Computed values

trirutile magnesium tantalate, +3.6% uniaxial deformation along [001], cell otherwise fixed
functional: DFT (PBEsol)
calculated band gap E_g: 2.8 eV
experiment: MgTa2O6 (P42/mnm): optical gap 4.28 eV (at an unstated temperature, from the absorption edge in transmission, on a single crystal)